Computed values

Formula  Symmetry  System  Functional  Remark  Result  measured
bismuth oxyselenide  #139  -  mBEEF  -  volume 18.6 Å³/atom  volume = 18.49 Å³/atom (diffraction)
Ba2Se5S  C2  -  DFT-HSE06  -  theoretical energy band gap 1.41 eV  -
W5Mo4  #139  under an applied pressure of 5 GPa  DFT-r2SCAN  -  a 9.430 Å; unit-cell edge length c 3.144 Å; calculated density 15.48 g/cc; mean nearest-neighbour (NN) spacing 2.721 Å; distance from molybdenum to the closest atom in its first coordination shell 2.720 Å; distance from Mo to its farthest first-shell neighbor 2.724 Å  -
ZrAuAl  F-43m  -  DFT-r2SCAN  -  directionally averaged hole effective mass (harmonic mean) 0.302 m0; G_VRH 59.99 GPa; Young's modulus E in the Hill approximation 155.6 GPa; elastic stiffness coefficient c11 193.6 GPa; elastic stiffness coefficient c12 95.12 GPa  -
CdSnAsSb  #9  -  DFT-PBEsol  -  lowest zone-center optical phonon frequency (negative if imaginary) 34.60 cm-1  -
SrPtH2  #166  -  WC  -  directionally averaged hole effective mass (harmonic mean) 0.434 m0  -
CaMgRh2N2  #69  -  TPSS  doubtful: it includes the strain energy of another functional's geometry  E_f -0.36 eV per atom  -
SrMg3SnN4  Cm  +1.5% biaxial strain in the (001) plane  GW (G₀W₀@HSE06)  -  theoretical energy band gap 2.48 eV  -